crystal & space group & case & theory & remark & result & measured \\
\hline
LaBiGa$_{2}$O$_{6}$ & Imm2, No. 44 & - & RS-DDH+SOC & - & theoretical smallest direct gap 4.314 eV & - \\
CuGa$_{3}$As$_{2}$Se$_{2}$ & P-4m2, No. 115 & - & SCAN0 & - & volume 22.0 Å³ per atom & - \\
NbW & Fd-3m & - & r2SCAN & - & density 13.72 g/cm³; mean distance to the nearest neighbour 2.792 Å; lattice constant a 6.447 Å; shortest distance from W to another atom 2.792 Å & - \\
AgCuFe$_{2}$O$_{4}$ & P-6m2, No. 187 & - & PET-OMat-S (machine-learned potential) & - & lowest optical phonon at the zone centre (negative if imaginary) 57.47 cm⁻¹ & - \\
TaRhPb & F-43m, No. 216 & same cell size and shape as TaRhSn & GW (G0W0@HSE06) & - & theoretical smallest direct gap 2.213 eV & - \\
NiCu$_{3}$ & Pm-3m, No. 221 & same cell size and shape as PtCu$_{3}$ & r2SCAN+rVV10 & - & net magnetic moment 0.00 μB per atom & - \\
8H-SiC & P6$_{3}$mc, No. 186 & - & GFN1-xTB (tight binding) & - & volume 11.3 Å³ per atom & volume 10.34 Å³/atom (8-layer polytype, diffraction) \\
Pd3Pt3Ag2 & P2/m & - & PBEsol & - & bulk modulus 209 GPa & - \\
WTaSi$_{2}$ & P-6m2, No. 187 & - & r2SCAN & - & density 11.35 g/cm³; mean distance to the nearest neighbour 2.548 Å; lattice constant a 3.098 Å; lattice constant c 7.408 Å; mean distance from the Ta site to its 6 nearest neighbours 2.630 Å & - \\
Sc$_{3}$Se$_{2}$S & Cmcm, No. 63 & - & r2SCAN & - & density of states within about 0.4 eV of the Fermi level 0.623 states/eV per atom; highest zone-centre vibration of the computed cell 293.3 cm⁻¹; energy of mixing from ScS and ScSe in the P63/mmc structure 8.798 meV/atom & - \\
K3Ta2AsO9 & P-3m1 & - & BLYP & - & hole mass (harmonic mean over directions) 1.387 m_e & - \\
LaTi$_{2}$SnC & P4/mmm, No. 123 & - & r2SCAN & - & volume 20.3 Å³ per atom & - \\
Ag$_{3}$VTe$_{4}$ & P-43m, No. 215 & - & HSE06 & - & volume 34.3 Å³ per atom & - \\
ScRh$_{2}$In & Fm-3m, No. 225 & - & r2SCAN & without LO-TO splitting & highest zone-center phonon frequency 234 cm⁻¹ & - \\
Ta$_{2}$MoVC$_{4}$ & Pmm2, No. 25 & - & PBEsol & - & formation energy -0.19 eV per atom & - \\
NaCu3O2 & P2 & - & N12 & - & mean electron effective mass 1.18 electron masses & - \\
SrSnTe$_{2}$ & R-3m, No. 166 & - & rSCAN & doubtful: it includes the strain energy of another functional's geometry & formation energy -1.08 eV per atom & - \\
ordered Cs$_{0.5}$Rb$_{0.5}$AuTeSe$_{2}$ & C2, No. 5 & uniaxially strained by +1% along [100] & r2SCAN & - & lowest optical phonon at the zone centre (negative if imaginary) 14.52 cm⁻¹; mean electronic relative permittivity 6.465; long-wavelength refractive index (mean over directions) 2.543 & - \\
B19 MoRh & Pmma & -1.2% uniaxial strain along [010] & HISS & - & volume 14.0 Å³ per atom & - \\
ScAuGe & F-43m, No. 216 & uniaxially strained by -0.8% along [111] & HSE06 & - & theoretical smallest direct gap 1.242 eV & - \\
BaMg4Ge3 & P4/mmm & - & PBEsol & - & formation energy -0.44 eV per atom & - \\
SbNO & Cc, No. 9 & - & BEEF-vdW & - & volume 20.8 Å³ per atom & - \\
CdRh2O4 & Fd-3m & - & PBEsol+DMFT & - & largest lasting moment of a d shell in the paramagnet 0.000 μB; largest instantaneous moment of a d shell 0.986 μB & - \\
3R-TaSe$_{2}$ & - & - & HSE06+D3(BJ) & - & theoretical band gap 0.00 eV & band gap 0 eV (a metal, no gap) \\
C40 VSi$_{2}$ & P6$_{2}$22, No. 180 & ε$_{biax}$ = +2% in the (11-20) plane & PBEsol & - & volume 12.9 Å³ per atom & unstrained VSi2 (P6422): volume 12.82 Å³/atom (diffraction) \\
Hg$_{3}$HfTi$_{2}$N$_{6}$ & C2/m, No. 12 & - & r2SCAN & doubtful & mean electron effective mass 0.39 electron masses & - \\
NiPdAu$_{2}$Sb$_{8}$ & I4/mmm, No. 139 & - & HSEsol & without LO-TO splitting & highest zone-center phonon frequency 149 cm⁻¹ & - \\
Rb2SiP2 & Ibam & on the lattice of K2SiP2 & PBEsol & - & static dielectric constant 9.3 & - \\
Sn2Zn2SSe3 & R3m & - & GW (G0W0@r2SCAN) & - & theoretical band gap 0.92 eV & - \\
ordered Ga$_{0.75}$Al$_{0.25}$Sb$_{0.75}$As$_{0.25}$ & Cm, No. 8 & - & PET-OMAD-S (machine-learned potential) & - & shear modulus (Hill average) 29.51 GPa; Young's modulus (Hill average) 74.33 GPa; Poisson's ratio (Hill average) 0.260; Vickers hardness (empirical estimate) 4.456 GPa; longitudinal speed of sound in a polycrystal 4.192 km/s; transverse speed of sound in a polycrystal 2.389 km/s & - \\
CrMn$_{2}$Ru & Fm-3m, No. 225 & same cell size and shape as CrMn$_{2}$Ni & LDA & doubtful: a control may not isolate what it is meant to, or may not be quite as described & net magnetic moment 0.00 μB per atom & - \\
Sr$_{2}$Cd$_{3}$O$_{5}$ & Immm, No. 71 & - & mBEEF & doubtful: it includes the strain energy of another functional's geometry & formation energy -1.79 eV per atom & - \\